r²SCAN gives tetragonal Co5NiTi4 [P4/mmm] (+1% biaxial strain in the (110) plane) a N(E) within ~0.2 eV of EF of 0.711 states/eV per atom, a spin polarization ratio near the Fermi energy of -3.89 % and a largest atomic spin magnetic moment of 1.641 μ_B.

GLLB-SC predicts that rhombohedral BaBeTe2 [R-3m] has a directionally averaged hole effective mass (harmonic mean) of 0.257 mₑ.

Experiment gives GeTe (R3m) a bulk modulus of 36.7 GPa (resonant ultrasound spectroscopy at room temperature). SCAN predicts that cubic GeTe [Fm-3m] has a bulk elastic modulus of 53 GPa.

PBE+U predicts that Sr2TiIrO6 [P4/mbm] (remark: doubtful: it includes the strain energy of another functional's geometry) has a configurational energy (I4/m ordering taken as zero) of 5.720 meV atom⁻¹.